DFT results

Ba2(AsO4)F in #14; DFT (r2SCAN); formation energy: -2.81 eV per atom
ZrSnSiO6 in #33; r²SCAN+rVV10; formation energy: -2.73 eV per atom
YCr2As3 in #194; r²SCAN+rVV10; formation energy: -0.84 eV per atom
VC7S2 in #143; DFT (r2SCAN); density: 2.65 g/cm³; energy above competing phases: 6 meV/atom; cohesive energy: 6.70 eV/atom; states at Fermi level: 0.13 per eV per atom
V3As2Se3 in #8; r²SCAN+rVV10; formation energy: -0.70 eV per atom
Ca2FeSbO6 in #14; r²SCAN+U; shear modulus: 90 GPa; Young's modulus: 231 GPa
V3Re4Mn in #229; DFT (r2SCAN); largest atomic moment: 2.89 μB; magnetisation: 0.25 T; size of the spin polarisation at Fermi level: 37 %; lead of parallel spins over the best other order: 75 meV per magnetic atom
ZnGaAlAs2Se in Pmn21; hybrid DFT (HSE06); calculated band gap: 1.87 eV
Ti3BO in #62; DFT (PBEsol); shear modulus: 134 GPa; Young's modulus: 332 GPa
YMgCo4 in #216, double counting: fixed, bands: r2scan, kelvin: 600; r²SCAN+DMFT at 600 K with a fixed double counting; magnetic ions' share of the states at the poorer edge of the gap by DMFT, taken as 0 if there is no gap or a wide band sets it: 0.00 %
InSbTe in #62; r²SCAN+rVV10; formation energy: -0.30 eV per atom
Be2TeSe in P-4m2; r²SCAN+rVV10; density: 4.75 g/cm³; energy above competing phases: 34 meV/atom; cohesive energy: 3.91 eV/atom
(001) AsTeCl surface in #62; r²SCAN+rVV10; surface energy: 0.33 J/m²
Ca2SiO4 in #7; DD-r²SCANH; excess of the least direct gap over the band gap by DD-r2SCANH: 0.00 eV
TaO in #221; the learned potential PET-MAD, at its own relaxed structure and not DFT's; volume in a learned potential, at its own relaxed structure: 12.33 Å³ per atom; formation energy in a learned potential, at its own relaxed structures: -2.131 eV per atom; energy above rivals in a learned potential, at its own relaxed structures: 42 meV per atom [expt.: TaO (Fm-3m): volume = 10.50 Å³/atom (diffraction)]
Ti6CuGa in P3m1; DFT (r2SCAN); calculated band gap: 0.00 eV
Bi2TeO6 in Cmce; DFT (r2SCAN); density: 8.83 g/cm³; energy above competing phases: 8 meV/atom; cohesive energy: 3.90 eV/atom
Sr2Th4H13 in #99; DFT (r2SCAN); formation energy: -0.54 eV per atom
Sr2Nb2O5 in #63; DFT (r2SCAN); volume: 14.2 Å³ per atom
YVI5 in #147; r²SCAN+U+rVV10; volume: 37.6 Å³ per atom
ScOsO4 in P2/c; DFT (r2SCAN); density: 7.28 g/cm³; energy above competing phases: 35 meV/atom; cohesive energy: 6.15 eV/atom
Ag2Zn3O4 in #166; DFT (r2SCAN); density: 6.09 g/cm³; energy above competing phases: 180 meV/atom; cohesive energy: 3.35 eV/atom
TcAl2 in #139; DFT (r2SCAN); net magnetic moment: 0.27 μB per atom
IrO2 in #136; DFT (r2SCAN); formation energy: -0.95 eV per atom [expt.: formation enthalpy = -58 kcal/mol (298 K)]